{"formula": "delta′-Ti₂N(110) slab", "sg": "I4₁/amd, #141", "case": "10.2 Å slab", "xc": "r²SCAN", "computed band gap [eV]": 0.00}
{"formula": "CuInO2", "sg": "P3m1", "case": "(11-20) surface, 5.1 Å film", "xc": "GGA-PBEsol", "computed band gap [eV]": 0.00}
{"formula": "half-Heusler PdScSb(110) slab", "sg": "F4̄3m, #216", "case": "6.7 Å slab", "xc": "BLYP", "computed band gap [eV]": 0.00, "experimental value": "bulk PdScSb (F-43m): band gap = 0.23 eV"}
{"formula": "rock-salt MgSe", "sg": "Fm-3m", "xc": "HSE", "computed band gap [eV]": 2.61, "experimental value": "MgSe (zinc blende, F-43m): band gap = 4.05 eV (300 K)"}
{"formula": "AuNaO₂", "sg": "C2/m, #12", "xc": "PBE+D4", "computed band gap [eV]": 1.04}
{"formula": "anti-Ruddlesden–Popper Ca₄As₂O(100) slab", "case": "4.5 Å slab", "xc": "GGA-PBEsol", "computed band gap [eV]": 1.06}
{"formula": "CuPt-ordered Ga2PAs", "sg": "R3m", "xc": "HSE06@PBE", "computed band gap [eV]": 1.48, "experimental value": "GaP0.5As0.5 (alloy, F-43m): band gap = 2.05 eV"}
{"formula": "PbCdO₂", "sg": "P4mm, #99", "case": "2D form, layer number N = 1", "xc": "PBE0@PBE", "computed band gap [eV]": 3.49}
{"formula": "SnCuAg(001) slab", "sg": "I4/mmm, #139", "case": "19.2 Å slab", "xc": "GGA-PBEsol", "computed band gap [eV]": 0.00}
{"formula": "ordered Sn₀.₅Ge₀.₅O₂", "case": "slab cut parallel to the (100) plane, approximately 10 Å in thickness, {110}-oriented with respect to the parent tetragonal axes", "xc": "DFT-LDA", "computed band gap [eV]": 0.61}
{"formula": "AlInScN₃", "sg": "Cm, #8", "xc": "HSE", "computed band gap [eV]": 3.16}
{"formula": "ceria (CeO2)", "sg": "Fm-3m", "case": "(111) surface, 6.3 Å film", "xc": "RPBE", "computed band gap [eV]": 1.71, "experimental value": "bulk CeO2 (fluorite, Fm-3m): band gap = 3.2 eV (single crystal, UV-visible absorption)"}
{"formula": "Al₂GaInP₄", "sg": "P1, #1", "xc": "HSE", "computed band gap [eV]": 2.07}
{"formula": "ordered RbBr₀.₅I₀.₅(110) slab", "sg": "P4/mmm, #123", "case": "14.2 Å slab", "xc": "HSE06@PBE", "computed band gap [eV]": 5.02}
{"formula": "InAlPAs", "sg": "I2₁2₁2₁, #24", "xc": "GGA-PBEsol", "computed band gap [eV]": 1.19}
{"formula": "body-centered cubic W(110) slab", "case": "6.7 Å slab", "xc": "LDA+SOC", "computed band gap [eV]": 0.00, "experimental value": "bulk W (Im-3m): band gap = 0 eV (a metal, no gap)"}
{"formula": "ordered NaCl₀.₅Br₀.₅", "sg": "R3̄m, #166", "xc": "HSE03", "computed band gap [eV]": 5.16}
{"formula": "TaAs(100) slab", "sg": "I4₁md, #109", "case": "3.5 Å slab", "xc": "HSE", "remark": "doubtful: the step to a band edge, which was taken from another method's bands, may not hold here", "computed band gap [eV]": 0.45}
{"formula": "Sc₂S₃(010) slab", "sg": "C2/m, #12", "case": "16.4 Å slab", "xc": "vdW-DF-cx", "computed band gap [eV]": 1.04, "experimental value": "bulk Sc2S3 (Fddd): band gap = 2.78 eV"}
{"formula": "PdPtSe₄(010) slab", "sg": "P2₁/c, #14", "case": "11.8 Å slab", "xc": "GGA-PBE", "computed band gap [eV]": 0.17}
{"formula": "C49 TiSi₂(001) slab", "sg": "Cmcm, #63", "case": "8.9 Å slab", "xc": "r²SCAN", "computed band gap [eV]": 0.00, "experimental value": "bulk TiSi2 (C49, Cmcm): band gap = 0 eV (metallic, no gap)"}
{"formula": "PtSTe", "sg": "P3m1", "xc": "GGA-PBEsol", "computed band gap [eV]": 0.00}
{"formula": "MoWS₂Se₂", "sg": "Pm, #6", "case": "2D form, layer number N = 1", "xc": "HSE06@PBE", "computed band gap [eV]": 2.20, "experimental value": "MoWS2Se2 (alloy, P63/mmc): optical gap = 1.74 eV (nanostructure, UV-Vis absorbance)"}
{"formula": "zinc-blende AlAs", "sg": "F-43m", "xc": "GW (G₀W₀@PBE)", "computed band gap [eV]": 1.95, "experimental value": "band gap = 2.1 eV (zinc blende, photoresponse of surface barrier contact)"}
{"formula": "PtSnS₂Se₂", "sg": "P2/m, #10", "case": "2D form, 2 layers thick", "xc": "optB86b-vdW", "computed band gap [eV]": 0.91}
{"formula": "ordered W₀.₅Mo₀.₅O₂", "sg": "Cm, #8", "xc": "HSE06@PBE", "computed band gap [eV]": 1.59}
{"formula": "NiCu", "sg": "P4/nmm", "case": "(001) surface, 14.1 Å film", "xc": "GGA-PBEsol", "computed band gap [eV]": 0.00}
{"formula": "galena (PbS)", "sg": "Fm3̄m, #225", "case": "(001) slab, 14.8 Å slab", "xc": "HSE", "computed band gap [eV]": 1.24, "experimental value": "bulk PbS (cubic, Fm-3m): band gap = 0.41 eV (298 K)"}
{"formula": "Si₅C₃Ge₂(100) slab", "sg": "C2, #5", "case": "3.8 Å slab", "xc": "GGA-PBE", "remark": "doubtful: the cells may differ in a second way, such as a distortion that only some of them made, so their differences needn't come from the stated change", "computed band gap [eV]": 0.00}
{"formula": "Ge₂Sn₃SiN₈", "sg": "Pm, #6", "xc": "HSE06@PBE", "computed band gap [eV]": 2.30}
{"formula": "Pt₃Mg₂O₈(0001) slab", "sg": "R3̄m, #166", "case": "9.7 Å slab", "xc": "GGA-PBEsol", "computed band gap [eV]": 1.71}
{"formula": "TiGe2O6", "sg": "C2", "xc": "r²SCAN", "computed band gap [eV]": 4.67}